Computed values

compound	symmetry	system	functional	remark	formation energy [eV per atom]	expt.
tetragonal KLaTi2Se6	No. 123	-	DFT (PBE)	doubtful: it includes the strain energy of another functional's geometry	-1.21	-
tetragonal GdAgOSe	No. 109	-	SevenNet-l3i5 (machine-learned potential)	-	-1.47	-
MnAs	P63/mmc	started as P63/mmc	DFT (LDA)	-	-0.17	formation enthalpy = -56.9 kJ/mol
monoclinic HfTi2SiO8	No. 12	-	SevenNet-0+D3(BJ) (machine-learned potential)	-	-3.09	-
AuCrO2	R-3m	-	DFT (PBEsol)	doubtful: it includes the strain energy of another functional's geometry	-1.34	-
tetragonal KTlF4	No. 140	-	DFT (PBE)	doubtful	-2.18	-
orthorhombic HfNbTi2Si4	No. 25	-	DFT (PBE)	-	-0.46	-
GeSi3C3Sn	Cm	-	r2SCAN+D3(BJ)	doubtful: it includes the strain energy of another functional's geometry	0.21	-
VTi2NbSi8	Amm2	-	DFT (PBE)	-	-0.43	-
monoclinic VSn3S8	No. 10	-	DFT (LDA)	doubtful: it includes the strain energy of another functional's geometry	-0.61	-
trigonal TiSiC2	No. 156	-	r2SCAN+rVV10	-	-0.24	-
orthorhombic Co2MoGe3	No. 26	-	DFT (PBE)	-	-0.12	-
rhombohedral GaVC2	No. 160	-	DFT (PBE)	-	0.36	-
monoclinic CoTiNi2Ge4	No. 6	-	DFT (PBE)	doubtful: it includes the strain energy of another functional's geometry	-0.23	-
trigonal GeAs2CSe5	No. 156	-	DFT (LDA)	doubtful: it includes the strain energy of another functional's geometry	0.41	-
tetragonal SrPd2AsP	No. 107	-	DFT (PBEsol)	-	-0.84	-
orthorhombic CsPbCl3	No. 38	-	DFT (PBEsol)	-	-1.57	-
tetragonal Mn4NiGe	No. 124	-	DFT (PBE)	-	0.16	-
cubic Y3ScP4	No. 221	-	DFT (PBEsol)	-	-1.61	-
NaF	F-43m	-	PET-MAD-S 1.6 (machine-learned potential)	-	-2.83	NaF (rock-salt, Fm-3m): formation enthalpy = -136 kcal/mol
W3VS8	P-6m2	-	PBE+D3(BJ)	-	-0.96	-
A15 Nb3Sb	-	-	PET-OMat-S (machine-learned potential)	-	-0.26	-
tetragonal ordered Ge0.75Sn0.25	No. 115	-	PET-OMAD-S (machine-learned potential)	-	0.04	-
monoclinic MgPb4Se3Te2	No. 8	-	DFT (LDA)	doubtful: it includes the strain energy of another functional's geometry	-0.58	-